{"compound": "SrCaBN2Cl", "space_group": "R3m", "method": "an estimate of Ce³⁺'s light (r²SCAN+U ΔSCF and a learned potential's force constants)", "Ce(III) luminescence Stokes shift (est.) [eV]": 0.46, "estimated bandwidth of each component of the Ce³⁺ emission doublet at 300 K [meV]": 287}